First-principles data

[HSE] Ga2TeS, free-standing 2D crystal: calculated width of the largest electronic gap close to E_F = 1.826 eV, calculated HOMO-LUMO energy gap ΔE_HL = 1.826 eV
[GGA-PBEsol] In2GaAl5N8 [Cm]: calculated width of the largest electronic gap close to E_F = 1.873 eV, calculated HOMO-LUMO energy gap ΔE_HL = 1.873 eV
[HISS+SOC] Hg3Zn3S4Se2 [Cm], neutral Hg-on-Se antisite (next to 1 Hg and 3 Zn), 36-atom cell: calculated width of the largest electronic gap close to E_F = 1.012 eV, calculated HOMO-LUMO energy gap ΔE_HL = 1.012 eV
[DD-RSH-CAM] PbHfO3 [Ima2]: calculated width of the largest electronic gap close to E_F = 3.897 eV, calculated HOMO-LUMO energy gap ΔE_HL = 3.897 eV [measured: PbHfO3 (perovskite, Pbam): band gap = 3.4 eV (optical measurement)]
[HSE06+D3(BJ)] AuAgF5 [C2/c]: calculated width of the largest electronic gap close to E_F = 1.970 eV, calculated HOMO-LUMO energy gap ΔE_HL = 0.000 eV
[r2SCAN-L] Cu2CrS4, free-standing 2D crystal: calculated width of the largest electronic gap close to E_F = 0.359 eV, calculated HOMO-LUMO energy gap ΔE_HL = 0.359 eV
[HISS] MgZn5S5Se [P3m1], Te(Se) defect, site fraction 1/4: calculated width of the largest electronic gap close to E_F = 2.747 eV, calculated HOMO-LUMO energy gap ΔE_HL = 2.747 eV
[r²SCAN] NaBi2TaO6 [R3]: calculated width of the largest electronic gap close to E_F = 3.595 eV, calculated HOMO-LUMO energy gap ΔE_HL = 3.595 eV
[rVV10] SnS2 [R-3m], Ca(Sn) defect (site 2 of 2), site fraction 1/12 (remark: doubtful: the moment doesn't fit the electron count, so bands are partly filled on this k-mesh): calculated width of the largest electronic gap close to E_F = 0.612 eV, calculated HOMO-LUMO energy gap ΔE_HL = 0.000 eV [measured: SnS2 (P-3m1): band gap = 2.1 eV (n-type)]
[r2SCAN+rVV10] Bi4S3Te3 [Cm], Te(Bi)^0 defect (site 3 of 4), simulation box of 30 atoms (remark: doubtful: the moment doesn't fit the electron count, so bands are partly filled on this k-mesh): calculated width of the largest electronic gap close to E_F = 0.265 eV, calculated HOMO-LUMO energy gap ΔE_HL = 0.000 eV [measured: undoped Bi2Te1.5S1.5 (alloy, R-3m): band gap = 0.2 eV (ARPES at 10-80 K)]
[r2SCAN+D3(BJ)] CaH2O2 [P-3m1], neutral H vacancy, 45-atom cell: calculated width of the largest electronic gap close to E_F = 3.544 eV, calculated HOMO-LUMO energy gap ΔE_HL = 1.478 eV
[MGGAC] NaNbS6 [Cc], Te(S) defect (site 1 of 6), site fraction 1/24: calculated width of the largest electronic gap close to E_F = 2.023 eV, calculated HOMO-LUMO energy gap ΔE_HL = 2.023 eV
[GGA-PBEsol] Al7P4As3 [R3]: calculated width of the largest electronic gap close to E_F = 1.380 eV, calculated HOMO-LUMO energy gap ΔE_HL = 1.380 eV
[DSH] CsK2InCl6 [R3], F(Cl) defect (site 1 of 2), site fraction 1/18: calculated width of the largest electronic gap close to E_F = 7.783 eV, calculated HOMO-LUMO energy gap ΔE_HL = 7.783 eV
[vdW-DF2] RbLiZnO2 [I-4m2]: calculated width of the largest electronic gap close to E_F = 2.481 eV, calculated HOMO-LUMO energy gap ΔE_HL = 2.481 eV
[GGA-PBEsol] Hf2MoO6 [C2/m]: calculated width of the largest electronic gap close to E_F = 1.528 eV
[HSE] Ba3SiO5 [I4/mcm], Rh(Si) defect, site fraction 1/4 (remark: doubtful): calculated width of the largest electronic gap close to E_F = 2.017 eV
[DD-r2SCANH] Cd3Zn2S3Se2 [Imm2], V(Cd)^0 defect (next to 2 S and 2 Se), simulation box of 30 atoms: calculated width of the largest electronic gap close to E_F = 2.272 eV, calculated HOMO-LUMO energy gap ΔE_HL = 2.272 eV
[HSE] Pd2TlSe3 [P-3m1], Pb(Tl) defect, site fraction 1/6 (remark: doubtful): calculated width of the largest electronic gap close to E_F = 0.570 eV
[DD-RSH-CAM] MgCd3S2Se2 [Amm2]: calculated width of the largest electronic gap close to E_F = 2.709 eV, calculated HOMO-LUMO energy gap ΔE_HL = 2.709 eV
[HSE] BaCu2O2 [I41/amd]: calculated width of the largest electronic gap close to E_F = 2.609 eV, calculated HOMO-LUMO energy gap ΔE_HL = 2.609 eV
[r2SCAN+D4] Ga6N5P [R3], P(Ga)^0 defect (site 4 of 4), simulation box of 24 atoms: calculated width of the largest electronic gap close to E_F = 0.670 eV, calculated HOMO-LUMO energy gap ΔE_HL = 0.670 eV
[HSE] Pb5CdS6 [P-3m1], Cd(Pb)^0 defect (site 3 of 3), simulation box of 36 atoms: calculated width of the largest electronic gap close to E_F = 1.416 eV, calculated HOMO-LUMO energy gap ΔE_HL = 1.416 eV
[HSE] CsK2CoO2 [I4/mmm], Cs(i)^0 defect, simulation box of 30 atoms: calculated width of the largest electronic gap close to E_F = 2.257 eV, calculated HOMO-LUMO energy gap ΔE_HL = 0.000 eV, net magnetic moment of the simulation cell (spin only) = 9 μ_B, largest single-site spin moment (m_max) = 1.938 μ_B